[r2SCAN] CaCdZn2O4 in P3m1: density = 5.013 g/cm³, mean distance to the nearest neighbour = 2.049 Å, lattice constant a = 3.456 Å, lattice constant c = 11.12 Å, mean distance from the Ca site to its 4 nearest neighbours = 2.184 Å
[SevenNet-0+D3(BJ) (machine-learned potential)] NaSnPO5 in C2/c, monoclinic: shear modulus (Hill average) = 39.90 GPa, Young's modulus (Hill average) = 103.7 GPa, Poisson's ratio (Hill average) = 0.299, longitudinal speed of sound in a polycrystal = 5.677 km/s, transverse speed of sound in a polycrystal = 3.042 km/s, elastic Debye temperature = 439.8 K
[PBEsol] InGa2Al3N6 in P3m1, trigonal: shear modulus (Hill average) = 97.51 GPa, Young's modulus (Hill average) = 248.3 GPa, elastic constant C11 = 323.2 GPa, elastic constant C12 = 121.3 GPa, elastic constant C13 = 97.49 GPa
[CHGNet 0.3.0+D3(BJ) (machine-learned potential)] N in P4_2/mnm, tetragonal: volume = 20.1 Å³ per atom
[r2SCAN] RePd5 in Cmmm, orthorhombic: volume = 14.7 Å³ per atom
[LDA] MgPd5Al4 in P4/mmm, tetragonal: density of states within about 0.2 eV of the Fermi level = 0.334 states/eV per atom
[HSE06+D3(BJ)] SmSI in R-3m, rhombohedral: magnetic moment = 1.67 μB per atom
[r2SCAN] Y4LuP5 in I4/m, +3% biaxial strain in the (001) plane: volume = 23.7 Å³ per atom
[PBEsol] HfNbO4 in Pc: density = 8.744 g/cm³, mean distance to the nearest neighbour = 2.052 Å, lattice constant a = 4.999 Å, lattice constant b = 4.944 Å, lattice constant c = 5.155 Å, β of the conventional cell = 90.45 °
[OFR2] TaCo2 in Fd-3m, spins alternating (001) planes: magnetic moment = 0.00 μB per atom
[HSE06] WAu4 in I4/m, tetragonal: lowest optical phonon at the zone centre (negative if imaginary) = 79.06 cm⁻¹
[BEEF-vdW] ZrPt2Se4Te2 in Cm: formation energy = -0.59 eV per atom
[PBEsol] ScCo3B2 in P6/mmm: volume = 10.0 Å³ per atom; vs lab value: volume = 10.23 Å³/atom (diffraction)
[SG4] MgHg4Se2Te3 in I-4m2, tetragonal: volume = 32.0 Å³ per atom
[PET-OMat-S (machine-learned potential)] FeCo3Pt in P2_1/m, monoclinic, biaxially strained by +0.75% in the (001) plane: energy relative to the unstrained cell = 0.903 meV/atom, mean in-plane stress, positive in tension = 1.566 GPa
[LDA] Ca8Co in Fm-3m, cubic, uniaxially strained by -0.75% along [110] (remark: doubtful): density of states within about 0.2 eV of the Fermi level = 0.806 states/eV per atom